Calculated properties

[MS0] BeZn2Te3 (Imm2, orthorhombic) (remark: doubtful: it includes the strain energy of another functional's geometry): E_f = -0.44 eV/atom
[DFT-HSE06] TaRh5Ga4 (P4/mmm): average DOS within approximately ±0.2 eV of the Fermi level = 0.231 states/eV per atom
[vdW-DF3-opt1] Ba4Sc2TaSnO12 (I4/mmm) (remark: doubtful: it includes the strain energy of another functional's geometry): ΔE_mix vs. P4/mmm Ba2ScSnO6 and P4/mmm Ba2ScTaO6 = -17.84 meV atom⁻¹
[DFT-PBEsol] Ni3In (P6_3/mmc, hexagonal), point defect Zr_In, 1 of 6 replaced: substitution energy E_sub = -1.42 eV
[WC] La2CdHgSi2 (C2, monoclinic): average DOS within approximately ±0.4 eV of the Fermi level = 0.608 states/eV per atom
[DFT-PBEsol] Ta4NbW11 (P-4m2), neutral W vacancy (site 1 of 7), 32-atom cell, from the pure elements: E_form = 4.38 eV
[DFT-PBEsol] Y5TiN6 (C2/m, monoclinic), point defect O_N (site 1 of 2), 1 of 18 replaced: substitution energy E_sub = -2.84 eV
[DFT-r2SCAN] YScSe2 (Cm, monoclinic): lattice constant a = 6.714 Å, lattice parameter b = 3.876 Å, cell parameter along the c axis = 7.209 Å, crystallographic density Dx = 5.434 g/cm³, average distance from each atom to its closest neighbor = 2.750 Å, average bond length from Sc to its 6 closest atoms = 2.738 Å
[HISS+SOC] KInBr3 (R3, rhombohedral): computed E_gap = 2.63 eV
[DFT-PBEsol] Au5Cu4Al (P4/mmm, tetragonal), point defect Pd_Au (next to 2 Au and 8 Cu), 1 of 20 replaced: average DOS within approximately ±0.4 eV of the Fermi level = 0.297 states/eV per atom
[DFT-r2SCAN] Sc6AlSn (P4/mmm, tetragonal): lattice constant a = 4.469 Å, cell parameter along the c axis = 8.935 Å
[DFT-r2SCAN] YbRh2Si2 (I4/mmm, tetragonal), point defect Fe_Rh, 1 of 10 replaced: lattice constant a = 4.036 Å, cell parameter along the c axis = 9.872 Å, ⟨dNN⟩ (dopant site, 4-fold coordination) = 2.285 Å, per-atom volume change ΔV/V0 = -0.969 %
[DFT-HSE06] CdZn2O3 (Cc, monoclinic), (010) slab, 15.1 Å thin film: average distance from each atom to its closest neighbor = 1.980 Å, z_max − z_min of the slab's atomic positions = 13.42 Å, minimum nearest-neighbour distance = 1.856 Å
[PBEsol+SOC] InHS (P-1, triclinic), point defect V_H^{×}, 24-atom host supercell (remark: doubtful: differences from other cells or methods may come from unequal k-meshes, smearings or other settings): highest spin magnetic moment among all atomic sites = 0.358 μB
[DFT-PBEsol] MgPd5Ag4 (P4/mmm, tetragonal), (101) slab, 9.3 Å thin film: average DOS within approximately ±0.2 eV of the Fermi level = 0.429 states/eV per atom
[DFT (LDA)] In5As3Sb2 (C2/m, monoclinic), (100) slab, 9.3 Å thin film (remark: doubtful: it includes the strain energy of another functional's geometry): γ_surf = 0.67 J/m2
[DFT-PBEsol] La3FeGa3Ge2 (P31m): average DOS within approximately ±0.4 eV of the Fermi level = 0.556 states/eV per atom
[r2SCAN+SOC] Ta4Mo5 (I4/mmm): E_f = -0.12 eV/atom
[SOGGA11] MgCd3Te4 (Pmm2), Mn substituting for Cd (site 1 of 2), 1 in 12: total spin magnetic moment of the cell = 5 μB, highest spin magnetic moment among all atomic sites = 4.321 μB
[DFT-r2SCAN] Ba3Ag2 (R-3, rhombohedral), point defect Cs_Ba (14-fold site), 1 of 18 replaced: substitution energy E_sub = 0.67 eV
[DFT-HSE06] CdSnAsSb (Cc, monoclinic), (010) slab, 17.9 Å thin film: computed E_gap = 0.84 eV
[DFT (LDA)] cubic BaZrO3 (Pm-3m, cubic): computed largest energy gap near the Fermi level = 3.001 eV, computed E_LUMO − E_HOMO = 3.001 eV [lab value: band gap 5.02 eV (powder, diffuse reflectance)]
[WC] LiCa2AgCl6 (R3, rhombohedral), point defect Ag_i^{×}, 30-atom host supercell (remark: doubtful): total spin magnetic moment of the cell = 0.004 μB, highest spin magnetic moment among all atomic sites = 0.001 μB
[DFT-r2SCAN] BaIrS2 (Cmcm): average DOS within approximately ±0.4 eV of the Fermi level = 0.439 states/eV per atom